Within r²SCAN, tetragonal Ir4Ni2AlIn5 (I4/mmm, tetragonal) is found to have a volume of 15.7 Å³/atom. tetragonal MgIrNiGa (I-4m2, tetragonal) was studied in r²SCAN, where its volume equals 13.4 Å³/atom. Within r²SCAN, monoclinic VSb4 (C2/c, monoclinic) (remark: doubtful: it relaxed to a cell whose proportions differ from the given one's by over 8%) is found to have a volume of 28.9 Å³/atom. Within LDA+U, trigonal SrOs2O6 (P-31m, trigonal) is found to have a volume of 13.4 Å³/atom. Within r²SCAN, hexagonal RbAuS (P-6m2, hexagonal) is found to have a volume of 26.8 Å³/atom. In the lab, RbAuS (Cmcm) shows a volume of 29.63 Å³/atom (diffraction). Within r²SCAN, tetragonal Mg2SnSiAs4 (I-4, tetragonal) is found to have a volume of 25.5 Å³/atom. orthorhombic IrPb (Cmcm, orthorhombic) was studied in HISS, where its volume equals 20.4 Å³/atom. In the lab, IrPb (P63/mmc) shows a volume of 19.21 Å³/atom (diffraction). Within PET-OMAD-S (machine-learned potential), K2LiScI2Br4 (I4/m) (-0.75% biaxial strain in the (110) plane) is found to have a volume of 30.6 Å³/atom. Hg3SbAs2P3 (P31m) was studied in rVV10, where its volume equals 27.6 Å³/atom. tetragonal CdF2 (P42/mnm, tetragonal) was studied in PET-MAD-S 1.6 (machine-learned potential), where its volume equals 15.2 Å³/atom. As measured, CdF2 (Fm-3m) has a volume of 13.03 Å³/atom (diffraction). Within HSE06, monoclinic BiSbTi4O11 (Cm, monoclinic) is found to have a volume of 12.1 Å³/atom. Within PET-OMat-S (machine-learned potential), rhombohedral Ag2PbSnCl6 (R3, rhombohedral) is found to have a volume of 29.0 Å³/atom. monoclinic RbAsS2 (Cc, monoclinic) was studied in optPBE-vdW, where its volume equals 32.2 Å³/atom. orthorhombic SnSe (Fmm2, orthorhombic) (4 GPa) was studied in r2SCAN+rVV10, where its volume equals 25.7 Å³/atom. Experiment gives SnSe (Fm-3m) at ambient pressure a volume of 27.27 Å³/atom (diffraction). cubic HfRuRhIn (F-43m, cubic) was studied in r²SCAN, where its volume equals 16.5 Å³/atom. trigonal CuY2S3 (P-3m1, trigonal) was studied in PBEsol, where its volume equals 18.9 Å³/atom. rhombohedral Pb3Sn2Se4Te (R3m, rhombohedral) was studied in r²SCAN, where its volume equals 29.7 Å³/atom. Within PBEsol, rhombohedral In8P7As (R3m, rhombohedral) is found to have a volume of 25.7 Å³/atom. Within HSE03, tetragonal VRu2Zn (P4/mmm, tetragonal) (uniaxial strain ∥ [110]: -1%) is found to have a volume of 13.2 Å³/atom. CSi9 (I-4) was studied in PET-OMAD-S (machine-learned potential), where its volume equals 17.5 Å³/atom. orthorhombic SrCu2Si2 (Fmmm, orthorhombic) was studied in LDA, where its volume equals 16.3 Å³/atom. Measurements on SrCu2Si2 (I4/mmm) find a volume of 17.64 Å³/atom (diffraction). TaNbRuCu (P2/m) was studied in HSE06, where its volume equals 15.3 Å³/atom. monoclinic GaCl2I (C2/m, monoclinic) (1.5 GPa) was studied in HSE06+D3, where its volume equals 30.8 Å³/atom. monoclinic Sr6Bi3IBr2 (C2/m, monoclinic) (+1.5% (001) biaxial strain) was studied in optB88-vdW, where its volume equals 40.2 Å³/atom.